Calculated properties

formula & space group & system & experiment & functional & remark & result \\
\hline
Bi$_{3}$O$_{5}$ (bismuth oxide) & P$\bar{1}$ & - & - & HSE06 & - & calculated width of the largest electronic gap close to E$_{F}$ 2.329 eV; calculated ε(lowest unoccupied) − ε(highest occupied) 2.329 eV \\
rutile MgF$_{2}$ & - & point defect $\mathrm{Ag_{Mg}}$, on 1 of 8 sublattice sites & undoped MgF2 (P42/mnm): band gap = 12.2 eV & r2SCAN & - & calculated width of the largest electronic gap close to E$_{F}$ 4.481 eV; calculated ε(lowest unoccupied) − ε(highest occupied) 0.596 eV \\
ScBiO$_{3}$ (scandium bismuth oxide) & P$\bar{1}$ & point defect $\mathrm{Sc_{Bi}}^{×}$, supercell of 30 atoms & - & WC & doubtful: the cells may differ in a second way, such as a distortion that only some of them made, so their differences needn't come from the stated change & calculated width of the largest electronic gap close to E$_{F}$ 2.462 eV; calculated ε(lowest unoccupied) − ε(highest occupied) 2.462 eV \\
CuBC4N4 & P-43m & Cd substituting for B, 1 in 4 & - & PBEsol & - & calculated width of the largest electronic gap close to E$_{F}$ 3.159 eV; calculated ε(lowest unoccupied) − ε(highest occupied) 0.000 eV \\
intermetallic BaSrHgSn & F$\bar{4}$3m & point defect $\mathrm{Hg_{Ba}}^{×}$, supercell of 32 atoms & - & r²SCANh & doubtful & calculated width of the largest electronic gap close to E$_{F}$ 0.398 eV; calculated ε(lowest unoccupied) − ε(highest occupied) 0.398 eV \\
MoS$_{2}$Cl$_{3}$ & P2$_{1}$/c & - & - & CAM-B3LYP & - & calculated width of the largest electronic gap close to E$_{F}$ 5.133 eV; calculated ε(lowest unoccupied) − ε(highest occupied) 5.133 eV \\
InAl$_{5}$As$_{6}$ (indium aluminum arsenide) & C2 & point defect $\mathrm{Mg_{In}}$, on 1 of 4 sublattice sites & - & HSE06 & - & calculated width of the largest electronic gap close to E$_{F}$ 2.018 eV; calculated ε(lowest unoccupied) − ε(highest occupied) 0.000 eV \\
Cu$_{6}$TaVTe$_{8}$ (copper tantalum vanadium telluride) & P$\bar{4}$m2 & point defect $\mathrm{v_{Te}}^{×}$ (next to 3 Cu and 1 Ta), supercell of 32 atoms & - & PBEsol0 & - & calculated width of the largest electronic gap close to E$_{F}$ 1.976 eV; calculated ε(lowest unoccupied) − ε(highest occupied) 1.976 eV \\
Mg$_{2}$Zn$_{4}$Se$_{3}$Te$_{3}$ & Cm & point defect $\mathrm{I_{Te}}$ (next to 4 Zn), on 1 of 9 sublattice sites & - & HSE06 & - & calculated width of the largest electronic gap close to E$_{F}$ 2.108 eV; calculated ε(lowest unoccupied) − ε(highest occupied) 0.000 eV \\
As$_{2}$S$_{5}$ & C2/c & - & As2S5 (amorphous): optical gap = 2.2 eV (optical absorption edge) & rVV10 & - & calculated width of the largest electronic gap close to E$_{F}$ 1.088 eV; calculated ε(lowest unoccupied) − ε(highest occupied) 1.088 eV \\
CuIn$_{3}$P$_{2}$Te$_{2}$ & P$\bar{4}$m2 & point defect $\mathrm{S_{P}}$, on 1 of 8 sublattice sites & - & HSE06 & - & calculated width of the largest electronic gap close to E$_{F}$ 0.508 eV; calculated ε(lowest unoccupied) − ε(highest occupied) 0.000 eV \\
Hf$_{3}$PtSe$_{8}$ (hafnium platinum selenide) & C2/m & point defect $\mathrm{H_{i}}^{×}$, supercell of 36 atoms & - & HSE06+D3(BJ) & - & calculated width of the largest electronic gap close to E$_{F}$ 0.361 eV; calculated ε(lowest unoccupied) − ε(highest occupied) 0.000 eV \\
chalcopyrite MgSiP$_{2}$ & - & point defect $\mathrm{Mo_{Mg}}$, 25% Mo doping & undoped MgSiP2 (chalcopyrite, I-42d): band gap = 2.03 eV & HSE06 & doubtful & calculated width of the largest electronic gap close to E$_{F}$ 0.623 eV \\
SrH$_{4}$O$_{2}$I$_{2}$ & C2/m & point defect $\mathrm{Br_{I}}$, on 1 of 6 sublattice sites & - & HSE06 & - & calculated width of the largest electronic gap close to E$_{F}$ 5.261 eV; calculated ε(lowest unoccupied) − ε(highest occupied) 5.261 eV \\
Ba$_{2}$ZrSnO$_{6}$ (barium zirconium tin oxide) & Fm$\bar{3}$m & point defect $\mathrm{Li_{i}}^{×}$, supercell of 40 atoms & undoped BaZr0.5Sn0.5O3 (alloy, Pm-3m): band gap = 4.2 eV (UV-vis diffuse reflectance at room temperature) & LDA & - & calculated width of the largest electronic gap close to E$_{F}$ 3.967 eV; calculated ε(lowest unoccupied) − ε(highest occupied) 0.000 eV \\
WMoSSe$_{3}$ & - & point defect $\mathrm{V_{Se}}^{×}$ (site 2 of 3) in a sheet, supercell of 36 atoms & - & HSE06 & - & calculated width of the largest electronic gap close to E$_{F}$ 1.600 eV; calculated ε(lowest unoccupied) − ε(highest occupied) 1.600 eV \\
Li2ZnSnSe4 & Pc & Na substituting for Li (site 1 of 2), 1 in 8 & undoped Li2ZnSnSe4 (monoclinic, Pc): band gap = 2.0 eV & HISS & - & calculated width of the largest electronic gap close to E$_{F}$ 3.088 eV; calculated ε(lowest unoccupied) − ε(highest occupied) 3.088 eV \\
Sr2ScNbO6 & C2/m & F substituting for O (5-fold site), 1 in 24 & - & vdW-DF-C09 & - & calculated width of the largest electronic gap close to E$_{F}$ 2.990 eV; calculated ε(lowest unoccupied) − ε(highest occupied) 0.000 eV \\
Tl$_{2}$ZrSe$_{3}$ (thallium zirconium selenide) & P2$_{1}$/m & point defect $\mathrm{V_{Zr}}^{×}$, supercell of 24 atoms & - & GW (G₀W₀@HSE06) & doubtful & calculated width of the largest electronic gap close to E$_{F}$ 0.827 eV; calculated ε(lowest unoccupied) − ε(highest occupied) 0.827 eV \\
Cu2ZnGeS2Se2 & Fmm2 & - & Cu2ZnGeS2Se2 (alloy, I-4): band gap = 1.69 eV (film, external quantum efficiency edge) & DD-RSH-CAM & - & calculated width of the largest electronic gap close to E$_{F}$ 1.417 eV; calculated ε(lowest unoccupied) − ε(highest occupied) 1.417 eV \\
K$_{2}$YSbTe$_{4}$ & P2/m & point defect $\mathrm{Sb_{Y}}^{×}$, supercell of 32 atoms & - & sX-LDA & - & calculated width of the largest electronic gap close to E$_{F}$ 1.414 eV; calculated ε(lowest unoccupied) − ε(highest occupied) 1.414 eV \\
Sr$_{3}$Lu$_{4}$O$_{9}$ (strontium lutetium oxide) & R3 & point defect $\mathrm{V_{Lu}}^{×}$ (site 4 of 4), supercell of 32 atoms & - & OFR2 & - & calculated width of the largest electronic gap close to E$_{F}$ 3.461 eV; calculated ε(lowest unoccupied) − ε(highest occupied) 0.035 eV \\
TlGeI$_{3}$ & Pnma & - & - & HSE06 & - & calculated width of the largest electronic gap close to E$_{F}$ 2.630 eV; calculated ε(lowest unoccupied) − ε(highest occupied) 2.630 eV \\
Hf$_{5}$S$_{3}$Se$_{7}$ & P3m1 & - & - & HSE06+D3(BJ) & - & calculated width of the largest electronic gap close to E$_{F}$ 1.053 eV; calculated ε(lowest unoccupied) − ε(highest occupied) 1.053 eV \\
Cs$_{4}$HClBr$_{2}$ & P2/m & - & - & OFR2 & - & calculated width of the largest electronic gap close to E$_{F}$ 3.354 eV; calculated ε(lowest unoccupied) − ε(highest occupied) 3.354 eV \\
Cd7ZnS5Se3 & P3m1 & As substituting for Se (site 1 of 3), 1 in 9 & - & HSE06 & - & calculated width of the largest electronic gap close to E$_{F}$ 1.167 eV; calculated ε(lowest unoccupied) − ε(highest occupied) 0.000 eV \\
K$_{2}$P$_{2}$O$_{5}$F$_{2}$ & C2/c & point defect $\mathrm{Sb_{P}}$, on 1 of 8 sublattice sites & - & PBE0 & - & calculated width of the largest electronic gap close to E$_{F}$ 5.872 eV; calculated ε(lowest unoccupied) − ε(highest occupied) 5.872 eV \\
PdF$_{4}$ (palladium fluoride) & - & point defect $\mathrm{Pt_{Pd}}$ in a sheet, on 1 of 4 sublattice sites & - & HISS & doubtful & calculated width of the largest electronic gap close to E$_{F}$ 1.682 eV \\
In5Ga3Se4S4 & P3m1 & neutral In vacancy (site 1 of 5), 48-atom cell & - & HSE06+D3(BJ) & - & calculated width of the largest electronic gap close to E$_{F}$ 0.811 eV \\
HfO2 & P42/nmc & Gd substituting for Hf, 1 in 8 & undoped HfO2 (phase not stated): band gap = 5.8 eV (approximate value) & PBEsol+U & - & calculated width of the largest electronic gap close to E$_{F}$ 4.564 eV; calculated ε(lowest unoccupied) − ε(highest occupied) 0.000 eV \\
TiSi$_{3}$O$_{8}$ & P2/m & - & - & LDA & doubtful: the result may have an error that comes from the set-up or the analysis & calculated width of the largest electronic gap close to E$_{F}$ 1.180 eV \\
RbSe & P31m & potassium incorporated on the rubidium sublattice (site 1 of 2), 1 in 18 & - & WC & - & calculated width of the largest electronic gap close to E$_{F}$ 0.852 eV; calculated ε(lowest unoccupied) − ε(highest occupied) 0.852 eV \\